Computed values

When ScGdF₆ (space group P-3m1) is calculated with SevenNet-l3i5+D3(BJ) (machine-learned potential) (remark: without LO-TO splitting), the ω_max(Γ) is 584 1/cm.
When Mo₂P₃F₃ (space group Cmmm) (under an applied pressure of 1.5 GPa) is calculated with r2SCAN+SOC, the density of electronic states g(E) within roughly 0.2 eV on either side of the Fermi level is 0.385 states/eV per atom.
We ran B3LYP on TiNiF₆ (space group Fm-3m) (same cell size and shape as NiZrF₆) and found that its highest spin magnetic moment among all atomic sites is 1.830 μB.
When Al₂Ni₃Mn (space group P4/mmm) is calculated with PET-OMat-S (machine-learned potential), the elastic tensor component C44 is 109.2 GPa and the Poisson's ratio (Voigt–Reuss–Hill average) is 0.348.
When ordered Ti₀.₅Zr₀.₅Ta₀.₅Nb₀.₅S₄ (space group P2/m) is calculated with DFT (PBEsol), the density of electronic states g(E) within roughly 0.4 eV on either side of the Fermi level is 0.398 states/eV per atom.
We ran DFT (PBE) on SnSeTe (space group P3m1) and found that its density of electronic states g(E) within roughly 0.2 eV on either side of the Fermi level is 0.513 states/eV per atom and its average Fermi velocity is 7.031 10⁵ m/s.
When ruthenium tetraoxide (space group P-43n) (-1.2% (111) biaxial strain) is calculated with rev-vdW-DF2, the volume per atom is 15.0 A^3/atom.
We ran DFT (LDA) on GeO2 (space group I41/amd) and found that its volume per atom is 10.3 A^3/atom. Experimentally, GeO2 (P42/mnm) has a volume of 9.21 Å³/atom (diffraction).
We ran PBE+rVV10L on SnCdO₂ (space group P4mm) and found that its calculated lowest direct bandgap is 1.191 eV.
We ran DFT (PBEsol) on AlFe₃Ge (space group Pm-3m) and found that its volume per atom is 15.6 A^3/atom.
We ran DFT (LDA) on KInOSe (space group Pmm2) (+2.4% uniaxial strain along [100]) and found that its volume per atom is 25.0 A^3/atom.
We ran vdW-DF-cx on hcp copper and found that its calculated E_gap is 0.00 eV. In experiments on Cu (Fm-3m), the band gap is 0 eV (a metal, no gap).
We ran MACE-MPA-0 (machine-learned potential) on LuGe₂TaO₆ (space group Fm-3m) and found that its E_form is -2.11 eV per atom.
When elemental ruthenium (+1.5% (10-10) biaxial strain) is calculated with DFT (r2SCAN), the cell length c is 4.327 Å, the density ρ is 12.14 g/cc, the ⟨dNN⟩ is 2.666 Å, the shortest Ru nearest-neighbour distance is 2.666 Å, the longest Ru bond length in the first coordination shell is 2.749 Å and the strain perpendicular to the (10-10) plane is -0.899 %. In experiments on unstrained Ru (hcp, P63/mmc), a = 2.7, c = 4.27 Å (298 K) and the density is 12.37 g/cm³.
We ran DFT (PBEsol) on Ag₃Ni (space group P4/mmm) (uniaxial [110] strain of -1.5%, laterally clamped) and found that its lowest optical phonon frequency at Γ (imaginary shown as negative) is 94.89 1/cm.
When Hg3Cd (space group P63/mmc) is calculated with revPBE+D3(BJ), the volume per atom is 23.0 A^3/atom.